Computed values

With r2SCAN, we obtain for Hg3NiO4 (P63mc) a magnetic moment of 0.00 μB/atom. Calculations on Lu2HgS4 (Fd-3m) with HSE06@PBE yield a theoretical VBM–CBM gap of 1.31 eV. With MS2, we obtain for AsTe (Fm-3m) a theoretical VBM–CBM gap of 0.00 eV. With PBEsol, we obtain for hexagonal LiO (P63/mmc) (+1.5% biaxial strain in the (0001) plane, other dimensions held) (remark: doubtful) a directionally averaged hole effective mass (harmonic mean) of 2.658 m_e. Calculations on Li2Ag3In3 (Cm, #8) with PBEsol yield a theoretical VBM–CBM gap of 0.00 eV. With PW91, we obtain for ordered In0.5Ga0.5Se (P4/mmm, #123) an E_form of -0.45 eV per atom. Calculations on VNb2CN2 (I4mm, #107) with LDA (remark: doubtful: it includes the strain energy of another functional's geometry) yield an E_form of -1.08 eV per atom. Calculations on Ag2CdSiSe4 (I-4, #82) with MACE-MPA-0 (machine-learned potential) yield an E_form of -0.38 eV per atom. Calculations on MoRhCo2 (P3m1, #156) with LDA (VWN) yield a theoretical VBM–CBM gap of 0.00 eV. Calculations on SnPbSeTe (Pmn21, #31) (at 6 GPa) with GW (G₀W₀@PBE) (remark: doubtful: the gap is so narrow that the bands may be crossed or inverted) yield a theoretical VBM–CBM gap of 0.11 eV. Calculations on ordered In0.25Ga0.75As (Cm, #8) (+1.6% biaxial strain in the (100) plane, other dimensions held) with rSCAN yield an energy relative to the unstrained structure of 6.167 meV atom⁻¹ and an average in-plane normal stress (+ tensile, − compressive) of 2.503 GPa. Calculations on mullite-type Bi2Al4O9 with PET-OMAD-S (machine-learned potential) yield a mean atomic volume of 11.9 A^3/atom. In experiments on it, the volume is 11.91 Å³/atom (diffraction). Calculations on Hf2VWSi4 (Pmmm, #47) with PBE yield a mean atomic volume of 15.6 A^3/atom. With PBEsol, we obtain for LuNi2Si2 (I4/mmm) a ρλ along the c-axis of 7.072 10⁻¹⁶ Ω m². Calculations on ordered Si0.5Sn0.5 (P63mc, #186) (at 2 GPa) with LAK yield an enthalpy with the I-4m2 phase taken as zero of -419.4 meV atom⁻¹. With rSCAN, we obtain for In2GaP2As (P3m1, #156) a theoretical VBM–CBM gap of 0.47 eV. With r2SCAN, we obtain for MgCdZnO3 (P21, #4) (-3% biaxial strain in the (001) plane) a CBM effective mass of 0.25 m_e. With r2SCAN, we obtain for B2NP (Cmm2) (remark: doubtful: it includes the strain energy of another functional's geometry) an E_form of -0.32 eV per atom. With PET-OMat-S (machine-learned potential), we obtain for LiYS2 (R-3m) (on the lattice of LiScS2) a bulk modulus B_0 of 80 GPa. Calculations on ordered PbS0.5Se0.5 (R-3m, #166) with PBEsol yield a mean atomic volume of 27.0 A^3/atom. Calculations on ScInYN3 (P-3m1, #164) (+1.5% biaxial strain in the (0001) plane) with LAK yield a directionally averaged hole effective mass (harmonic mean) of 0.673 m_e. With r2SCAN, we obtain for Cd5MnS5Se (P3m1, #156) (at 0.5 GPa) a mean atomic volume of 25.2 A^3/atom. With PBE+D3, we obtain for InAlGe (P63/mmc, #194) a mean atomic volume of 22.8 A^3/atom. With r2SCAN, we obtain for Fe5Co4Pd (P4/mmm, #123) a mean atomic volume of 11.9 A^3/atom.